Computed values

Ga₂CaC₂ in P2/m, monoclinic by r2SCAN meta-GGA -> DOS near E_F (about ±0.2 eV) 0.298 states/eV per atom
SnPt2S2Te3Se, sheet, +2.4% uniaxial strain along a shortest lattice vector by vdW-DF-cx (remark: doubtful) -> CBM depth below vacuum 4.24 eV
Mg10TlPb in C2 by DFT-LDA (remark: doubtful: it includes the strain energy of another functional's geometry) -> formation energy -0.04 eV per atom
NiAgSrAs₂ in I4̄m2, tetragonal, under biaxial strain of +2% in the (001) plane, other dimensions fixed by DFT (PBEsol) -> mean nearest-neighbour (NN) spacing 2.703 Å, shortest bond length from Sr to its first coordination sphere 3.338 Å, longest center-to-vertex distance in the Sr coordination polyhedron 3.420 Å
BaCr3O7 in Pmmn by PBE+U -> V/N 15.2 Å³ per atom
ScGeBiSe₄, isolated sheet by r2SCAN meta-GGA (remark: doubtful) -> ionisation energy 6.56 eV
rock-salt strontium telluride in Fm3̄m, cubic, under biaxial strain of +1.6% in the (001) plane, other dimensions fixed by MACE-MPA-0 (machine-learned potential) -> strain energy 5.257 meV/atom, mean biaxial stress (tension positive) 1.326 GPa
Mn6CuZnN2 in P4/mmm by DFT (PBEsol) -> net magnetization 0.74 μ_B/atom
bismuth(III) oxide (Bi₂O₃) in P3̄m1, trigonal by PBE+D3(BJ) -> V/N 15.8 Å³ per atom [experiment: Bi2O3 (P-421c): volume 16.91 Å³/atom (diffraction)]
MgHgI4 in P-4m2, +1.5% biaxial strain in the (001) plane by RPBE+D3 -> calculated minimum direct band gap 1.849 eV
AlCr₂VO₆ in R3, rhombohedral, -1% (0001) biaxial strain by HSEsol (remark: not the ground state) -> calculated VBM–CBM gap 3.10 eV
NaNbN2 in R-3m, +1% uniaxial strain along [1-100] by PBE0@PBE -> calculated VBM–CBM gap 2.70 eV
MoW₃Se₇Te in P3m1, trigonal, under uniaxial strain of +2% in the [11̄00] direction by rev-vdW-DF2 -> lattice constant a 3.379 Å, c lattice constant 26.36 Å, crystallographic density D_x 8.561 g/cm^3, mean nearest-neighbour (NN) spacing 2.561 Å, shortest bond length from Se to its first coordination sphere 2.542 Å, longest center-to-vertex distance in the Se coordination polyhedron 2.566 Å
MnMoN in F222, orthorhombic by DFT (PBE) -> lattice constant a 5.885 Å, b lattice parameter 5.887 Å, c lattice constant 7.698 Å, crystallographic density D_x 8.214 g/cm^3, mean nearest-neighbour (NN) spacing 2.022 Å
rutile FeF2 in P42/mnm by r2SCAN meta-GGA -> isotropic aggregate V_S 2.837 km/s, elastic-constant Debye temperature T_D 415.5 K [experiment: Debye temperature 298 K (powder, bulk sample, from Mössbauer data, Mössbauer spectroscopy)]
Mo₃WTe₈ in Imm2, orthorhombic by r2SCAN+rVV10 (remark: doubtful: it includes the strain energy of another functional's geometry) -> formation energy -0.24 eV per atom